Simulation summary

formula	space group	case	method	result	lab value
chalcopyrite CuInS2	I-42d	-	PBE	lattice parameter a 5.571 Å; cell length c 11.22 Å; crystal density 4.624 g/cm^3; average nearest-neighbor distance ⟨dNN⟩ 2.374 Å; closest atom–atom distance 2.327 Å	a = 5.528, c = 11.08 Å (chalcopyrite, 298 K), density = 4.75 g/cm³ (chalcopyrite)
HfSiC2	R3m	-	PBE	lattice parameter a 3.318 Å; cell length c 16.82 Å; crystal density 7.160 g/cm^3; average nearest-neighbor distance ⟨dNN⟩ 1.978 Å; closest atom–atom distance 1.897 Å	-
HfSiO4	No. 186	-	r2SCAN	lattice parameter a 5.802 Å; cell length c 9.446 Å; crystal density 3.263 g/cm^3; average nearest-neighbor distance ⟨dNN⟩ 1.671 Å; closest atom–atom distance 1.618 Å	HfSiO4 (hafnon (zircon type), I41/amd): density = 6.97 g/cm³
intermetallic RhCo	No. 166	-	PBE	lattice parameter a 2.644 Å; cell length c 12.72 Å; crystal density 10.46 g/cm^3; average nearest-neighbor distance ⟨dNN⟩ 2.613 Å; closest atom–atom distance 2.613 Å	-
intermetallic Ru5Cu2Al7	No. 123	-	PBEsol	lattice parameter a 3.018 Å; cell length c 20.16 Å	-
PdPtGeSi	No. 11	Cu_Pt defect, 12.5% Cu doping	PBE	lattice parameter a 5.712 Å; lattice parameter b 3.607 Å; cell length c 6.193 Å; average distance from the dopant site to its 10 nearest neighbors 2.727 Å; per-atom volume change ΔV/V0 -0.390 %	-
Li	-	(110) film, about 11 Å thick	PBEsol	lattice parameter a 3.066 Å; lattice parameter b 4.335 Å; average nearest-neighbor distance ⟨dNN⟩ 3.018 Å; thickness between the outermost atoms 9.144 Å	-
ordered Sn0.25Ge0.75	No. 156	-	PBEsol	lattice parameter a 4.154 Å; cell length c 20.61 Å	-
zirconium titanium nitride ZrTi2N3	No. 164	Nb_Zr defect, 11.1% Nb doping	r2SCAN	lattice parameter a 3.078 Å; cell length c 7.555 Å; average distance from the dopant site to its 6 nearest neighbors 2.258 Å; per-atom volume change ΔV/V0 -0.457 %	-
ordered InSe0.5S0.5	No. 187	Hg_In defect (next to 1 In and 3 Se), 6.25% Hg doping	PBE+D3(BJ)	lattice parameter a 3.969 Å; cell length c 16.00 Å; average distance from the dopant site to its 4 nearest neighbors 2.700 Å; per-atom volume change ΔV/V0 -0.558 %	-
WGeSi	No. 107	Sb_Ge defect, 1-in-9 replacement	r2SCAN	lattice parameter a 3.286 Å; cell length c 8.064 Å; average distance from the dopant site to its 10 nearest neighbors 2.737 Å; per-atom volume change ΔV/V0 2.016 %	-
molybdenum sulfide MoS2	-	As_S defect in a sheet, 1-in-24 replacement	r2SCAN	lattice parameter a 3.194 Å; thickness between the outermost atoms 3.312 Å; average distance from the dopant site to its 3 nearest neighbors 2.558 Å; change in the in-plane area per atom 0.681 %	-
MgSbSe3	-	ultrathin sheet	PBE	lattice parameter a 6.746 Å; average nearest-neighbor distance ⟨dNN⟩ 2.579 Å; thickness between the outermost atoms 3.639 Å; average distance from Se to its 3 nearest neighbors 2.713 Å	-
Pt5InAs	P4/mmm	Sn substituting for In, 1 in 4	PBE	lattice parameter a 4.055 Å; cell length c 7.181 Å; average distance from the dopant site to its 12 nearest neighbors 2.876 Å; per-atom volume change ΔV/V0 0.207 %	-
Ga2InPAs2	No. 156	Si_Ga defect (next to 1 As and 3 P), 25% Si doping	PBE	lattice parameter a 4.141 Å; cell length c 9.890 Å; average distance from the dopant site to its 4 nearest neighbors 2.423 Å; per-atom volume change ΔV/V0 -0.654 %	-
titanium tungsten germanide Ti2WGe6	No. 21	-	PBEsol	lattice parameter a 4.857 Å; lattice parameter b 8.427 Å; cell length c 6.692 Å; crystal density 8.674 g/cm^3; average nearest-neighbor distance ⟨dNN⟩ 2.627 Å; closest atom–atom distance 2.624 Å	-
W3MoB8	P3m1	O substituting for B (site 6 of 8), 3.12% O	PBE	lattice parameter a 3.021 Å; cell length c 14.11 Å; average distance from the dopant site to its 3 nearest neighbors 2.061 Å; per-atom volume change ΔV/V0 0.823 %	-
ordered Zr0.5Ti0.5SiGe	No. 3	Sc_Zr defect (next to 6 Ge and 4 Si), 1-in-4 replacement	PBEsol	lattice parameter a 6.159 Å; lattice parameter b 5.006 Å; cell length c 6.169 Å; average distance from the dopant site to its 10 nearest neighbors 2.801 Å; per-atom volume change ΔV/V0 -0.121 %	-
PtSSe	No. 11	-	PBE+D3(BJ)	lattice parameter a 4.744 Å; lattice parameter b 3.679 Å; cell length c 6.366 Å; crystal density 9.150 g/cm^3; average nearest-neighbor distance ⟨dNN⟩ 2.437 Å; lattice angle β of the conventional cell 90.26 deg	-
rock-salt PbSe	Fm-3m	Bi substituting for Se, 1 in 16	PBE	lattice parameter a 6.239 Å; average distance from the dopant site to its 6 nearest neighbors 3.197 Å; per-atom volume change ΔV/V0 1.012 %	-
platinum vanadium silicide PtVSi	No. 194	-	PBEsol	lattice parameter a 4.210 Å; cell length c 5.305 Å; crystal density 11.18 g/cm^3; average nearest-neighbor distance ⟨dNN⟩ 2.505 Å; closest atom–atom distance 2.431 Å	-
GeS	-	I_S defect in a sheet, 1-in-16 replacement	PBE	lattice parameter a 3.663 Å; lattice parameter b 4.465 Å; thickness between the outermost atoms 3.036 Å; average distance from the dopant site to its 3 nearest neighbors 3.006 Å; change in the in-plane area per atom 1.120 %	-
Al3Ga2N5	R-3m	Si substituting for Ga, 16.7% Si	PBEsol	lattice parameter a 2.913 Å; cell length c 35.69 Å; average distance from the dopant site to its 6 nearest neighbors 1.967 Å; per-atom volume change ΔV/V0 0.104 %	-
FeAsCl	No. 31	-	PBEsol	lattice parameter a 3.401 Å; lattice parameter b 5.733 Å; cell length c 4.857 Å	-
tetragonal HfO2	-	F_O defect, 12.5% F doping, +0.5% biaxial strain in the (001) plane	PBEsol	lattice parameter a 3.570 Å; cell length c 5.053 Å; average distance from the dopant site to its 2 nearest neighbors 2.309 Å; per-atom volume change ΔV/V0 -1.328 %	-
cubic ReO3	No. 221	W_Re defect, 1-in-8 replacement	r2SCAN	lattice parameter a 3.770 Å; average distance from the dopant site to its 6 nearest neighbors 1.897 Å; per-atom volume change ΔV/V0 0.359 %	-
CdI2-type VTe2	-	-	PBE+D3(BJ)	lattice parameter a 3.575 Å; cell length c 6.349 Å; crystal density 7.234 g/cm^3; average nearest-neighbor distance ⟨dNN⟩ 2.676 Å; mean layer spacing 6.349 Å	a = 3.689, c = 6.405 Å (CdI2 type)
zirconium tungsten sulfide ZrWS2	No. 25	-	PBE	lattice parameter a 3.301 Å; lattice parameter b 3.383 Å; cell length c 5.752 Å	-
iron oxide Fe2O3	No. 167	Pb_Fe defect, 1-in-16 replacement	PBEsol	lattice parameter a 4.850 Å; cell length c 13.30 Å; average distance from the dopant site to its 6 nearest neighbors 2.191 Å; per-atom volume change ΔV/V0 7.483 %	-
CdSeO3	Pnma	Sb substituting for Se, 12.5% Sb	PBEsol	lattice parameter a 6.249 Å; lattice parameter b 8.092 Å; cell length c 5.368 Å; average distance from the dopant site to its 3 nearest neighbors 1.942 Å; per-atom volume change ΔV/V0 0.450 %	-
iridium nickel silicide IrNi3Si4	No. 6	-	PBE	lattice parameter a 5.261 Å; lattice parameter b 3.365 Å; cell length c 5.823 Å	-
antiperovskite TlTi3N	-	-	PBE	lattice parameter a 4.209 Å	a = 4.191 Å (powder)